First-principles data

r²SCAN+rVV10 run on RbAlTe2 [I4/mcm, No. 140] finished: formation energy = -0.96 eV atom⁻¹
r²SCAN+rVV10 run on VSbO4 (vanadium antimonate) [I4_1/amd, No. 141], (101) face finished: VBM depth below vacuum = 5.95 eV
DFT-r2SCAN run on ordered GaSb0.75As0.25(101) surface [I-42m, No. 121] finished: surface energy = 0.72 J/m²
r²SCAN+U run on Tl4TiSnO6 [P-1, No. 2] finished: mass density = 8.76 g/cc, E_compound − E_competing phases = 29 meV/atom
r²SCAN+DMFT at 600 K with a fixed double counting, paramagnetic, with an assumed rate for phonons run on Fe6GeTe6S2 [C222, No. 21], double counting: fixed, bands: r2scan, kelvin: 600 finished: DMFT resistivity at 600 K = 502 μΩ cm
rev-vdW-DF2 run on SnSe [R-3m] finished: mass density = 5.66 g/cc, E_compound − E_competing phases = 78 meV/atom, density of states at the Fermi energy = 0.02 per eV per atom [measured: SnSe (orthorhombic distorted rock salt, Pnma): density = 6.18 g/cm³ (300 K)]
DFT-r2SCAN run on diamond-cubic germanium [Fd-3m, No. 227] finished: volume per atom = 22.8 Å3/atom [measured: volume = 22.63 Å³/atom (298 K, diffraction)]
DFT-r2SCAN run on Ca3WN3(001) surface [Cmcm, No. 63] finished: E_vac − EF = 2.65 eV
DFT-HSE06 run on MoO3 (molybdic oxide) [Pbcn, No. 60] finished: formation energy = -1.88 eV atom⁻¹ [measured: MoO3 (Pnma): formation enthalpy = -737 kJ/mol]
r²SCAN+U run on CrVO4 [Cc] finished: volume per atom = 10.0 Å3/atom [measured: CrVO4 (Cmcm): volume = 11.38 Å³/atom (diffraction)]
DFT-r2SCAN run on Cs2HgCdF6 [Fm-3m], (211) surface finished: surface energy = 0.47 J/m²
DFT-r2SCAN run on YZrN2 [R-3m, No. 166] finished: net magnetic moment μ = 0.00 μB/atom
r²SCAN+rVV10 run on In2Al3BiSb4(11-20) surface [R3m, No. 160] finished: VBM depth below vacuum = 4.84 eV
r²SCANh run on LaAsS3 [Pna2_1, No. 33] finished: volume per atom = 23.9 Å3/atom
DFT-r2SCAN run on L12 trinickel silicide finished: mass density = 8.15 g/cc, E_compound − E_competing phases = -19 meV/atom, E_coh per atom = 5.09 eV atom⁻¹, density of states at the Fermi energy = 0.51 per eV per atom [measured: density = 7.87 g/cm³]
DFT-r2SCAN run on MgIn2O4 (magnesium indium oxide) [R3m, No. 160] finished: shear modulus = 50 GPa, Young's modulus E = 134 GPa
the free ion's multiplets run on PrNdTe2 [R-3m, No. 166] finished: effective magnetic moment of the free f ion at room temperature = 3.6 μ_B
r²SCAN+rVV10 run on GeP3 (germanium triphosphide) [R-3m, No. 166] finished: shear modulus = 41 GPa, Young's modulus E = 99 GPa
r²SCAN+rVV10, harmonic run on Na2N [Imm2, No. 44] finished: lowest optical phonon frequency ω_opt(Γ) in r2SCAN (< 0 if imaginary) = 14 cm-1, r2SCAN maximum zone-center phonon frequency without the nonanalytic correction = 1972 cm-1, lowest r2SCAN phonon frequency at zone-boundary points q = G/2 (negative if imaginary) = -171 cm-1, r2SCAN+vdW most imaginary phonon frequency (negative, or 0 if there are no imaginary modes) = -171 cm-1, highest phonon frequency calculated with r2SCAN = 1972 cm-1
r²SCAN+rVV10 run on YTh2As2Se [Immm, No. 71] finished: net magnetic moment μ = 0.00 μB/atom
r²SCAN+rVV10 run on Be3P2 (beryllium phosphide) [I-42d, No. 122] finished: volume per atom = 13.1 Å3/atom
DFT-r2SCAN run on Ni2Cu2H3 [Cmmm, No. 65] finished: net magnetic moment μ = 0.00 μB/atom
PBEsol, from the optical spectrum run on Cu37Ga9Si6 [R3m, No. 160], wavelength: 633, thickness: 10 finished: intraband plasma frequency = 3.28 eV
r²SCAN, from the Fermi surface run on KIn2As2 [R-3m] finished: ⟨ωp⟩ (r2SCAN) = 2.06 eV